Calculated properties

## CdO4PRb in I-4, #82
GGA-PBEsol results
average volume per atom: 18.8 A^3/atom

## TaAs in I41md, +0.5% uniaxial strain along [001]
SevenNet-0+D3(BJ) (machine-learned potential) results
E_strain: 0.161 meV per atom
σ (uniaxial, tension positive): 0.590 GPa

## InGa3AlSb5 in R3m, +1% biaxial strain in the (0001) plane
HISS results
calculated minimum vertical band gap: 0.772 eV
E_strain: 2.380 meV per atom
mean in-plane normal stress in the tension-positive convention: 1.260 GPa

## Sr2SnPbSi in Pm
HSE results
K0: 33 GPa

## tetragonal SrTiO3 in I4/mcm, +1% uniaxial strain along [100]
r²SCAN results
lowest Γ-point phonon frequency excluding acoustic modes (imaginary reported as negative): -122.0 cm^-1
average electronic part of the relative permittivity: 5.654
isotropically averaged refractive index n(λ → ∞): 2.378
experimental value: unstrained SrTiO3 (Pm-3m): refractive index = 2.3977 (at 610 nm); unstrained SrTiO3 (cubic perovskite, Pm-3m): electronic permittivity = 5.1 (single crystal, ellipsometry)

## AuPt intermetallic in P-6m2, #187
N12 results
density of electronic states g(E) within roughly 0.2 eV on either side of the Fermi level: 1.263 states/eV per atom
⟨vF⟩: 3.028 10⁵ m/s

## LaInAl3 in I4mm
r²SCAN+SOC results
average volume per atom: 22.7 A^3/atom

## CuFr5O2Te in P4/mmm, #123
r²SCAN+D3(BJ)-ATM results
average electron effective mass: 0.40 m_e